Calculated properties

[PBEsol] Hf₂Te [No. 12]: formation energy = -0.54 eV/atom
[Boltzmann equation in r2SCAN+rVV10, with K's mass set to 234] K₂MgTe₂ [No. 72], temperature: 300, mass of: K, mass: 234.0: share of the lattice thermal conductivity that is tunnelling between modes at 300 K by the Boltzmann equation in r2SCAN, with one element's mass changed = 11.60 %, share of the heat-carrying phonons' scattering that is by four-phonon collisions at 300 K by the Boltzmann equation in r2SCAN, with one element's mass changed = 13.2 %, free path beyond which half of the heat is carried at 300 K by the Boltzmann equation in r2SCAN, with one element's mass changed = 18.2 nm, lattice thermal conductivity along a at 300 K by the Boltzmann equation in r2SCAN, with one element's mass changed = 0.50 W/(m K), lattice thermal conductivity along b at 300 K by the Boltzmann equation in r2SCAN, with one element's mass changed = 0.40 W/(m K), lattice thermal conductivity along c at 300 K by the Boltzmann equation in r2SCAN, with one element's mass changed = 0.88 W/(m K)
[r2SCAN] ordered Hf₀.₃₇₅Zr₀.₆₂₅N [No. 166]: density = 9.63 g/cm³, energy above competing phases = 41 meV/atom, cohesive energy = 7.29 eV/atom, states at Fermi level = 0.30 per eV per atom
[r2SCAN] La₄Mg [No. 139]: volume = 35.8 Å³/atom
[rev-vdW-DF2] Nb2AuAl3 [P63/mmc]: net magnetic moment = 0.00 μB/atom
[r2SCAN] CaInO(BO3) [Pnma]: shear modulus = 50 GPa, Young's modulus = 132 GPa
[the Boltzmann equation for a metal (r2SCAN, scaled by Ziman's formula, with PBEsol's spin-orbit correction)] Ta₄SiC₂ [No. 63]: phonon-limited resistivity at 77 K by Ziman's formula in r2SCAN, with any correction for spin-orbit coupling = 10.37 μΩ cm
[r2SCAN] SrY₂Se₄ [No. 62]: shear modulus = 28 GPa, Young's modulus = 72 GPa
[r2SCAN] GdCdSn [P63/mmc]: bulk modulus = 61 GPa
[AMSET without the carriers' screening of phonons (r2SCAN's bands fitted to HSE06's, with spin-orbit coupling)] BaIn₂Sb₄ [No. 62], temperature: 900, bands: hse06, carriers: holes, doping: 19: Seebeck coefficient with 10¹⁹ holes per cm³ at 900 K by AMSET = 203 μV/K, peak power factor with holes at 900 K by AMSET = 5.9 μW/(cm K²), peak power factor with holes at 900 K by AMSET along the best axis = 21.0 μW/(cm K²), ratio of the best axis's peak power factor with holes at 900 K by AMSET to the worst axis's at that doping = 78.8, peak figure of merit with holes at 900 K for an assumed lattice = 0.37
[r2SCAN] Sc4GeTe3 [P2/c]: formation energy = -1.27 eV/atom
[r2SCANh] Na₂Ta₄O₁₁ [No. 167]: volume = 11.9 Å³/atom; vs measured: volume 11.92 Å³/atom (293 K, diffraction)
[r2SCAN+U] LuCu₆O₈I [No. 225]: shear modulus = 57 GPa, Young's modulus = 153 GPa
[r2SCAN] Sr3Zn4Al2 [C2/m]: shear modulus = 21 GPa, Young's modulus = 54 GPa
[Boltzmann equation in r2SCAN] BaGe₂O₅ [No. 64]: share of the lattice thermal conductivity that is tunnelling between modes at 300 K by the Boltzmann equation in r2SCAN = 6.64 %, lattice thermal conductivity in r2SCAN at 300 K in the worst direction = 2.49 W/(m K), mean width of the phonons, as a share of their frequency, at 300 K by the Boltzmann equation in r2SCAN = 1.74 %, mean lattice thermal conductivity at 300 K by the Boltzmann equation in r2SCAN = 4.80 W/(m K)
[r2SCAN] W3MnB4 [Pmm2]: volume = 9.9 Å³/atom
[r2SCAN, from the optical spectrum] AuBe5-type ZrCu₅: plasma energy of the free electrons = 4.07 eV
[r2SCAN] ordered Ni₃Ge₀.₅Si₀.₅ [No. 123]: volume = 10.7 Å³/atom
[perturbation theory (r2SCAN)] AgMg₂AlTe₄ [No. 121]: electronic permittivity, as AMSET was given it = 6.1
[r2SCAN] LiGdCl4 [I41/a]: theoretical band gap = 3.55 eV
[r2SCAN] Ti₈Si [No. 139]: formation energy = -0.16 eV/atom
[Boltzmann equation in the hybrid HSE06] Cu₃Ga₃SiSe₈ [No. 81], temperature: 300: mean lattice thermal conductivity at 300 K by the Boltzmann equation in HSE06 = 5.20 W/(m K), lattice thermal conductivity in its worst direction at 300 K by the Boltzmann equation in HSE06 = 4.86 W/(m K), ratio of the best direction's lattice thermal conductivity to the worst's at 300 K by the Boltzmann equation in HSE06 = 1.21, mean width of the phonons, as a share of their frequency, at 300 K by the Boltzmann equation in HSE06 = 1.75 %
[r2SCAN] Nb5GaSb2 [I4/mcm], (110) surface: work function = 4.29 eV
[r2SCAN] BaCu₄As₂ [No. 166]: spin polarisation of the current, negative for the minority spin = 0.00 %, lowest plasma frequency of any direction = 2.57 eV, highest plasma frequency of any direction = 2.88 eV, resistivity times mean free path = 36.2 10⁻¹⁶ Ω m², resistivity times mean free path, along the best axis = 32.8 10⁻¹⁶ Ω m², resistivity times mean free path, along the worst axis = 45.9 10⁻¹⁶ Ω m²
[r2SCAN] Cu3Au-type Pd₃Sn: formation energy = -0.50 eV/atom
[r2SCAN] Ba₂ZnSi₂O₇ [No. 15]: density = 4.72 g/cm³, energy above competing phases = -18 meV/atom, cohesive energy = 5.90 eV/atom; vs measured: Ba2ZnSi2O7 (C2/c): density 4.75 g/cm³ (Eu-doped)
[r2SCAN+rVV10] Ba₃Rh₂In₂ [No. 12]: width of the hyperbolic range of photon energy = 0.00 eV, chroma C* = 5, lightness L* = 76.5, redness a* = 1, yellowness b* = 5, least plasma energy over polarisations = 1.81 eV
[PBEsol] Co13Pt3 [P-6m2]: bulk modulus = 246 GPa
[r2SCAN] sulvanite-type Cu₃TaTe₄: lattice thermal conductivity along a at 300 K by the Boltzmann equation in r2SCAN = 4.37 W/(m K), lattice thermal conductivity along b at 300 K by the Boltzmann equation in r2SCAN = 4.37 W/(m K), lattice thermal conductivity along c at 300 K by the Boltzmann equation in r2SCAN = 4.37 W/(m K), free path beyond which half of the heat is carried at 300 K by the Boltzmann equation in r2SCAN = 69.0 nm, mean lattice thermal conductivity with one isotope of each element at 300 K by the Boltzmann equation in r2SCAN = 4.42 W/(m K), share of the heat-carrying phonons' scattering that is by four-phonon collisions at 300 K by the Boltzmann equation in r2SCAN = 8.0 %
[r2SCANh] pseudocubic Si₃P₄ [No. 215] (remark: without LO-TO splitting): highest zone-center phonon frequency = 525 cm-1; vs measured: Si3P4 (P-43m): highest zone-centre phonon 494 cm⁻¹ (nanostructure, infrared absorption)
[r2SCAN+rVV10] AgAlP₂Se₆ [No. 5]: density = 4.72 g/cm³, energy above competing phases = -41 meV/atom, cohesive energy = 3.40 eV/atom
[PBEsol, with the gap widened to HSE06's] stannite CuZn2InS4 [I-42m]: electronic permittivity with the gap widened to HSE06's = 6.2, static permittivity with the gap widened to HSE06's = 9.1